Within r2SCAN+D3(BJ), ordered BeI₁.₂₅Br₀.₇₅ [No. 1] (-1.5% biaxial strain in (001), no Poisson relaxation) is found to have a mean electron effective mass of 0.84 electron masses.
Within SevenNet-0+D3(BJ) (machine-learned potential), Ca₂SrSnF₈ [No. 99] is found to have a lowest optical phonon at the zone centre (negative if imaginary) of -115.1 cm⁻¹.
MoFeGe [P-62m] was studied in DFT (PBEsol) (remark: not the ground state), where its density equals 9.321 g/cm³, its mean distance to the nearest neighbour equals 2.435 Å, its lattice constant a equals 6.123 Å, its lattice constant c equals 3.695 Å and its mean distance from the Mo site to its 11 nearest neighbours equals 2.740 Å.
Within TPSS, ordered PbS₀.₅Se₀.₅ [No. 123] (under uniaxial strain of +3% in the [001] direction) is found to have a calculated band gap of 0.36 eV. Experiment gives unstrained PbS0.5Se0.5 (alloy, Fm-3m) a band gap of 0.33 eV (300 K).
Within SevenNet-l3i5 (machine-learned potential), ordered AlSb₀.₅As₀.₅ [No. 115] is found to have a volume of 27.2 Å³ per atom.
Within DFT-LDA, SrGeCO [No. 156] is found to have a hole mass (harmonic mean over directions) of 1.742 m_e.
MgCdZn₄O₆ [No. 10] (ε_biax = +0.8% in the (001) plane) was studied in mBJ (remark: doubtful), where its hole mass (harmonic mean over directions) equals 0.895 m_e.
Hf₂Ti₂AlN₅ [No. 44] was studied in DFT (PBEsol), where its density equals 9.023 g/cm³, its mean distance to the nearest neighbour equals 2.113 Å, its lattice constant a equals 3.046 Å, its lattice constant b equals 4.345 Å, its lattice constant c equals 15.29 Å and its mean distance from the Al site to its 6 nearest neighbours equals 2.097 Å.
ordered In₀.₅Sc₀.₅N [No. 115] (ε_biax = +0.5% in the (001) plane) was studied in DFT (PBEsol), where its volume equals 14.9 Å³ per atom.
Within vdW-DF-cx, Ge [P43212] (remark: doubtful: it includes the strain energy of another functional's geometry) is found to have an energy relative to the lonsdaleite structure of 88.20 meV/atom.
Zn₄SiS₆ [No. 9] was studied in SevenNet-l3i5 (machine-learned potential), where its volume equals 20.3 Å³ per atom.
Within PBE0@PBE, ordered Cd₀.₂₅Zn₀.₇₅O [No. 115] is found to have a calculated band gap of 2.54 eV. When Cd0.25Zn0.75O (alloy, P63mc) is measured, the band gap is 2.46 eV (film, near-band-edge luminescence).
Within SevenNet-l3i5 (machine-learned potential), MoCoNiSi₆ [No. 107] is found to have a bulk modulus of 171 GPa.
Sc₂InGaSe₆ [No. 164] was studied in MACE-MPA-0+D3(BJ) (machine-learned potential), where its formation energy equals -0.91 eV per atom.
Within LDA (VWN), SrBi₃ [No. 221] is found to have a calculated band gap of 0.00 eV. Experiment gives SrBi3 (Pm-3m) a band gap of 0 eV (L1_2, a metal, no gap).
Within DFT (PBE), IrPt2Ni2Si4 [P3m1] is found to have a formation energy of -0.32 eV per atom.
Within r2SCAN meta-GGA, Ba₂FeVO₆ [No. 123] is found to have a density of states within about 0.2 eV of the Fermi level of 0.149 states/eV per atom, a spin polarisation near the Fermi level of -32.39 % and a largest spin moment on one atom of 3.874 μB.
In₂Ga₂SSe₃ [No. 156] (ε_biax = +1% in the (0001) plane) was studied in DFT (PBEsol), where its mean electron effective mass equals 0.11 electron masses.
Zn₃Sc₂O₆ [No. 160] was studied in SevenNet-l3i5 (machine-learned potential), where its elastic constant C44 equals 43.94 GPa, its Poisson's ratio (Hill average) equals 0.341, its longitudinal speed of sound in a polycrystal equals 6.747 km/s, its transverse speed of sound in a polycrystal equals 3.316 km/s and its elastic Debye temperature equals 476.5 K.
Cu2GaBSe4 [I-4] was studied in PET-OMAD-S (machine-learned potential), where its volume equals 18.9 Å³ per atom.
Within DFT (PBE), PtCoOSe [No. 160] (under uniaxial strain of +2.25% in the [1-100] direction) (remark: doubtful) is found to have a density of states within about 0.2 eV of the Fermi level of 0.439 states/eV per atom.
Within PET-OMAD-S (machine-learned potential), ZrMoN2 [R-3m] is found to have a formation energy of -1.13 eV per atom.
TiNi₂Au [No. 225] was studied in MACE-MPA-0 (machine-learned potential), where its lowest optical phonon at the zone centre (negative if imaginary) equals 140.8 cm⁻¹.
Within SCAN, B20 CoSi [P213] (remark: doubtful: it includes the strain energy of another functional's geometry) is found to have a formation energy of -0.54 eV per atom. In experiments on it, the formation enthalpy is -24 kcal/mol (FeSi type).